First-principles data

When ZrCaN2 (#166) is calculated with r2SCAN meta-GGA, the elastic constant C33 is 350.0 GPa, the elastic constant C44 is 117.1 GPa, the Poisson's ratio (Voigt–Reuss–Hill average) is 0.197, the aggregate compressional wave velocity V_P is 8.447 km s⁻¹, the polycrystalline transverse sound velocity is 5.189 km s⁻¹ and the θ_D from the mean sound velocity is 719.0 K.
We ran revPBE0 on CdB2PbO6 (#148) and found that its elastic constant C33 is 141.5 GPa, its elastic constant C44 is 40.47 GPa, its Poisson's ratio (Voigt–Reuss–Hill average) is 0.322, its aggregate compressional wave velocity V_P is 5.538 km s⁻¹, its polycrystalline transverse sound velocity is 2.837 km s⁻¹ and its θ_D from the mean sound velocity is 419.6 K.
When InHfSc2C (#123) is calculated with DFT (PBEsol), the elastic constant C33 is 307.5 GPa, the elastic constant C44 is 87.17 GPa, the Poisson's ratio (Voigt–Reuss–Hill average) is 0.189, the aggregate compressional wave velocity V_P is 5.840 km s⁻¹, the polycrystalline transverse sound velocity is 3.616 km s⁻¹ and the θ_D from the mean sound velocity is 452.9 K.
We ran DFT (PBEsol) on SrRu2GeP (I4mm) and found that its elastic constant C33 is 100.3 GPa, its elastic constant C44 is 68.40 GPa, its direction-averaged Drude plasma frequency is 3.918 eV, its ω_p (basal plane) is 3.513 eV, its Drude plasma energy ħω_p along the c axis is 4.623 eV and its orientationally averaged ρλ figure of merit is 16.34 10⁻¹⁶ Ω m².
We ran DFT-LDA on AlGa4AgTe8 (#111) and found that its elastic constant C33 is 50.08 GPa, its elastic constant C44 is 20.99 GPa, its Poisson's ratio (Voigt–Reuss–Hill average) is 0.289, its aggregate compressional wave velocity V_P is 3.313 km s⁻¹, its polycrystalline transverse sound velocity is 1.806 km s⁻¹ and its θ_D from the mean sound velocity is 193.7 K.
We ran DFT-LDA on Pb4SSeTe2 (#166) and found that its elastic constant C33 is 78.71 GPa, its elastic constant C44 is 52.39 GPa, its Poisson's ratio (Voigt–Reuss–Hill average) is 0.251, its aggregate compressional wave velocity V_P is 3.382 km s⁻¹, its polycrystalline transverse sound velocity is 1.950 km s⁻¹ and its θ_D from the mean sound velocity is 210.5 K.
When ZrWIr6 (P4/mmm) is calculated with DFT (PBEsol), the elastic constant C33 is 566.6 GPa, the elastic constant C44 is 266.2 GPa, the Poisson's ratio (Voigt–Reuss–Hill average) is 0.236, the aggregate compressional wave velocity V_P is 5.576 km s⁻¹, the polycrystalline transverse sound velocity is 3.278 km s⁻¹ and the θ_D from the mean sound velocity is 441.0 K.
We ran DFT (PBEsol) on In3Ga3P5As (P3m1) and found that its elastic constant C33 is 145.2 GPa, its elastic constant C44 is 32.46 GPa, its Poisson's ratio (Voigt–Reuss–Hill average) is 0.275, its empirically predicted hardness H_V is 5.663 GPa, its aggregate compressional wave velocity V_P is 5.078 km s⁻¹ and its polycrystalline transverse sound velocity is 2.829 km s⁻¹.
When Al8CoNb2 (#123) is calculated with DFT (PBEsol), the elastic constant C33 is 231.4 GPa, the elastic constant C44 is 85.51 GPa, the Poisson's ratio (Voigt–Reuss–Hill average) is 0.256, the aggregate compressional wave velocity V_P is 7.158 km s⁻¹, the polycrystalline transverse sound velocity is 4.099 km s⁻¹ and the θ_D from the mean sound velocity is 546.4 K.
We ran DFT (PBEsol) on CoYBN (#129) and found that its elastic constant C33 is 375.1 GPa, its elastic constant C44 is 117.3 GPa, its Poisson's ratio (Voigt–Reuss–Hill average) is 0.264, its aggregate compressional wave velocity V_P is 7.511 km s⁻¹, its polycrystalline transverse sound velocity is 4.255 km s⁻¹ and its θ_D from the mean sound velocity is 633.5 K.
We ran rVV10 on TiHfSe2Te2 (#156) and found that its elastic constant C33 is 43.22 GPa, its elastic constant C44 is 11.86 GPa and its Poisson's ratio (Voigt–Reuss–Hill average) is 0.245.
When ScZnRbBr6 (#149) is calculated with HSE06 hybrid DFT, the elastic constant C33 is 14.57 GPa, the elastic constant C44 is 5.02 GPa, the Poisson's ratio (Voigt–Reuss–Hill average) is 0.318, the aggregate compressional wave velocity V_P is 2.539 km s⁻¹, the polycrystalline transverse sound velocity is 1.312 km s⁻¹ and the θ_D from the mean sound velocity is 133.3 K.
We ran DFT (PBEsol) on NiTiSi4 (#166) and found that its elastic constant C33 is 300.7 GPa, its elastic constant C44 is 107.4 GPa, its Poisson's ratio (Voigt–Reuss–Hill average) is 0.263, its aggregate compressional wave velocity V_P is 7.710 km s⁻¹, its polycrystalline transverse sound velocity is 4.374 km s⁻¹ and its θ_D from the mean sound velocity is 594.6 K.
We ran DFT (PBEsol) on ZnCaGe (#129) and found that its elastic constant C33 is 97.90 GPa, its elastic constant C44 is 37.92 GPa, its Poisson's ratio (Voigt–Reuss–Hill average) is 0.229, its aggregate compressional wave velocity V_P is 4.730 km s⁻¹, its polycrystalline transverse sound velocity is 2.804 km s⁻¹ and its θ_D from the mean sound velocity is 338.1 K.
We ran DFT (PBEsol) on NiO (nickel oxide) (#131) and found that its elastic constant C33 is 462.7 GPa, its elastic constant C44 is 42.01 GPa, its maximum phonon frequency at Γ (simulation cell) is 672.3 cm⁻¹, its Poisson's ratio (Voigt–Reuss–Hill average) is 0.378, its aggregate compressional wave velocity V_P is 6.652 km s⁻¹ and its polycrystalline transverse sound velocity is 2.948 km s⁻¹. Measurements on NiO (Fm-3m) find a longitudinal speed of sound of 6.58 km/s (298 K) and a transverse speed of sound of 3.68 km/s (293 K). Measurements on NiO (R-3m) find a Poisson's ratio of 0.28 (single crystal, 298 K, Voigt-Reuss-Hill average of measured pseudocubic elastic constants).
When CaMoB4 (P6/mmm) is calculated with HSE06 hybrid DFT, the elastic constant C33 is 382.5 GPa, the elastic constant C44 is 180.2 GPa, the Poisson's ratio (Voigt–Reuss–Hill average) is 0.128, the aggregate compressional wave velocity V_P is 9.763 km s⁻¹, the polycrystalline transverse sound velocity is 6.375 km s⁻¹ and the θ_D from the mean sound velocity is 968.1 K.
When ZnAgPd2 (#123) is calculated with HSE06 hybrid DFT, the elastic constant C33 is 147.8 GPa, the elastic constant C44 is 75.42 GPa, the Poisson's ratio (Voigt–Reuss–Hill average) is 0.345, the aggregate compressional wave velocity V_P is 4.242 km s⁻¹, the polycrystalline transverse sound velocity is 2.062 km s⁻¹ and the θ_D from the mean sound velocity is 278.3 K.
When SnHfScN (#187) is calculated with DFT (PBEsol), the elastic constant C33 is 250.6 GPa, the elastic constant C44 is 92.01 GPa, the Poisson's ratio (Voigt–Reuss–Hill average) is 0.238, the aggregate compressional wave velocity V_P is 5.322 km s⁻¹, the polycrystalline transverse sound velocity is 3.119 km s⁻¹ and the θ_D from the mean sound velocity is 405.9 K.
When CdRbP (#194) is calculated with DFT (PBEsol), the elastic constant C33 is 37.31 GPa, the elastic constant C44 is 13.93 GPa, the Poisson's ratio (Voigt–Reuss–Hill average) is 0.235, the aggregate compressional wave velocity V_P is 3.737 km s⁻¹, the polycrystalline transverse sound velocity is 2.199 km s⁻¹ and the θ_D from the mean sound velocity is 235.3 K.
We ran rev-vdW-DF2 on SnSiSe4 (#82) and found that its elastic constant C33 is 37.54 GPa, its elastic constant C44 is 22.23 GPa, its Poisson's ratio (Voigt–Reuss–Hill average) is 0.253, its aggregate compressional wave velocity V_P is 2.917 km s⁻¹, its polycrystalline transverse sound velocity is 1.678 km s⁻¹ and its θ_D from the mean sound velocity is 181.1 K.
We ran DFT (PBEsol) on Cu2YSi2 (#139) and found that its elastic constant C33 is 220.2 GPa, its elastic constant C44 is 94.54 GPa, its Poisson's ratio (Voigt–Reuss–Hill average) is 0.247, its aggregate compressional wave velocity V_P is 6.252 km s⁻¹, its polycrystalline transverse sound velocity is 3.626 km s⁻¹ and its θ_D from the mean sound velocity is 482.6 K.
We ran DFT (PBEsol) on Ta4ON (#119) and found that its elastic constant C33 is 432.3 GPa, its elastic constant C44 is 93.31 GPa, its direction-averaged Drude plasma frequency is 4.875 eV, its ω_p (basal plane) is 5.031 eV, its Drude plasma energy ħω_p along the c axis is 4.546 eV and its orientationally averaged ρλ figure of merit is 11.72 10⁻¹⁶ Ω m².
When Ga3AuBa (#107) is calculated with HSE06 hybrid DFT, the elastic constant C33 is 85.42 GPa, the elastic constant C44 is 37.10 GPa, the Poisson's ratio (Voigt–Reuss–Hill average) is 0.290, the aggregate compressional wave velocity V_P is 3.505 km s⁻¹, the polycrystalline transverse sound velocity is 1.906 km s⁻¹ and the θ_D from the mean sound velocity is 223.2 K.
We ran DFT (PBEsol) on Co2ZrLaSi2 (#164) and found that its elastic constant C33 is 185.1 GPa, its elastic constant C44 is 56.50 GPa, its Poisson's ratio (Voigt–Reuss–Hill average) is 0.284, its aggregate compressional wave velocity V_P is 5.603 km s⁻¹, its polycrystalline transverse sound velocity is 3.076 km s⁻¹ and its θ_D from the mean sound velocity is 395.5 K.